Computed values

GGA-PBEsol gives ScAlO3 (scandium aluminate) [#161] a directionally averaged hole effective mass (harmonic mean) of 1.085 mₑ. rev-vdW-DF2 predicts that W3TaSe6Te2 [P-6m2] has a ΔEf of -0.47 eV per atom. GGA-PBEsol gives Ba3Hf2TiO9 [#164] a calculated band gap Eg of 2.62 eV. GGA-PBE gives AsI3 (arsenic triiodide) [#162] (remark: doubtful: it includes the strain energy of another functional's geometry) a ΔEf of -0.32 eV per atom. In the lab, AsI3 (R-3) shows a formation enthalpy of -13.7 kcal/mol (298 K). PBEsol+D3 gives Hg2Ge2N3Cl3 [#146] a calculated lowest direct bandgap of 0.339 eV. rev-vdW-DF2 gives CuSnO2 [P4mm] (on the lattice of CdSnO2) an average nearest-neighbor distance of 2.076 Å and a mean Cu-site bond distance (CN = 4) of 2.007 Å. GGA-PBEsol gives TiTaAlC [P63mc] a volumetric mass density of 8.027 g cm⁻³ and an average nearest-neighbor distance of 2.300 Å. PBE+D3(BJ) gives Nb2W2S7Se [P3m1] (-1.5% uniaxial strain along [1-100]) a lattice parameter along the a axis of 3.203 Å, a unit cell dimension c of 24.23 Å, a volumetric mass density of 6.547 g cm⁻³, an average nearest-neighbor distance of 2.434 Å, a shortest Se–X distance (X in the first shell) of 2.564 Å and a maximum first-shell bond length around selenium of 2.574 Å. mBJ gives monoclinic nickel tungstate (uniaxial ε_[001] = -3.6%, ε⊥ = 0) a highest spin moment of any atom of 1.781 Bohr magnetons. Measurements on NiWO4 (P2/c) find an ordered moment of 2.25 μB (for Ni, by neutron diffraction, on a single crystal). MACE-MPA-0 (machine-learned potential) gives HfZrNi2Sn2 [#160] (+4.5% (11-20) biaxial strain) an E_strained − E_unstrained of 50.40 meV/atom and an average in-plane stress (σxx + σyy)/2 (tensile > 0) of 8.581 GPa. GGA-PBE predicts that 15R-silicon carbide (remark: doubtful: it includes the strain energy of another functional's geometry) has a ΔEf of -0.27 eV per atom. In the lab, it shows a formation enthalpy of -65.6 kJ/mol (15R, 298 K). r²SCAN gives HfVNb2N4 [#25] a cell volume per atom of 10.4 A^3/atom. PET-OMAD-S (machine-learned potential) predicts that GeF2 [P41212] has a cell volume per atom of 16.4 A^3/atom. Measurements on GeF2 (P212121) find a volume of 16.73 Å³/atom (diffraction). WC predicts that a sheet of MnCrO4 (remark: doubtful) has a magnetic moment per atom of 0.83 μ_B/atom. LDA predicts that MnFe2 [#164] has a K0 of 340 GPa. GGA-PBEsol predicts that MnCoSn2O6 [R3] (-3.6% biaxial strain in the (0001) plane) has a near-Fermi-level density of states (DOS, window half-width ≈ 0.2 eV) of 0.587 states/eV per atom, a near-EF spin polarization of 97.06 %, a highest spin moment of any atom of 4.126 Bohr magnetons, an E_strained − E_unstrained of 26.96 meV/atom and an average in-plane stress (σxx + σyy)/2 (tensile > 0) of -10.32 GPa. PET-OMAD-S (machine-learned potential) predicts that Pt8In2Sb [#123] (remark: without LO-TO splitting) has a maximum zone-center phonon frequency (no LO-TO splitting) of 204 cm-1. MACE-MPA-0 (machine-learned potential) gives α-cristobalite silica a cell volume per atom of 15.5 A^3/atom. Measurements on it find a volume of 14.40 Å³/atom (338 K, diffraction). GGA-PBE predicts that Sc3YIn2N6 [#12] has a directionally averaged hole effective mass (harmonic mean) of 0.524 mₑ. GGA-PBEsol gives Rb2InScSe4 [#121] a volumetric mass density of 4.574 g cm⁻³, an average nearest-neighbor distance of 2.800 Å, a lattice parameter along the a axis of 8.294 Å, a unit cell dimension c of 6.826 Å and a mean Sc-site bond distance (CN = 4) of 2.592 Å. AM05 predicts that Y2ScAlO6 [#187] has a directionally averaged hole effective mass (harmonic mean) of 1.345 mₑ. WC predicts that ordered Ge0.4Si0.6 [#160] ([11-20], [0001] shear strain component = +3.6%) has a calculated lowest direct bandgap of 0.788 eV. PET-OMat-S (machine-learned potential) gives LiSc [#99] an energy relative to the P4/nmm ordering with 17% unlike pairs of 49.62 meV/atom. LDA predicts that Na2Ti2Sb2O [#139] (+1.2% (110) biaxial strain) has a near-Fermi-level density of states (DOS, window half-width ≈ 0.2 eV) of 0.570 states/eV per atom and a highest spin moment of any atom of 0.000 Bohr magnetons. GGA-PBEsol predicts that Ti5C2N3 [#166] has a ΔEf of -1.56 eV per atom. GGA-PBE gives LaLuAl2O6 [#123] a ΔEf of -3.22 eV per atom. rSCAN predicts that PdTe2 (palladium ditelluride) [#164] (external pressure of 1.5 GPa) has a near-Fermi-level density of states (DOS, window half-width ≈ 0.2 eV) of 0.469 states/eV per atom. GGA-PBEsol predicts that MgMn6Sn6 [#191] (ferromagnetic (0001) planes stacked antiferromagnetically) has a magnetic moment per atom of 0.00 μ_B/atom. SevenNet-l3i5+D3(BJ) (machine-learned potential) gives InGaSe2 [R3m] (-2.4% biaxial strain in the (0001) plane) a lowest ω_opt(Γ) (< 0 if imaginary) of 35.56 cm-1. GGA-PBEsol gives ordered HgS0.5Se0.5 [#166] a lowest ω_opt(Γ) (< 0 if imaginary) of -71.49 cm-1. TPSS predicts that fcc magnesium has a calculated band gap Eg of 0.00 eV. Experiment gives Mg (phase not stated) a band gap of 0 eV (a metal, no gap). PET-OMAD-S (machine-learned potential) predicts that CrWN2 [#25] ([010], [001] shear strain component = +4.5%) has an E_strained − E_unstrained of 9.444 meV/atom and a σ_shear of 7.851 GPa.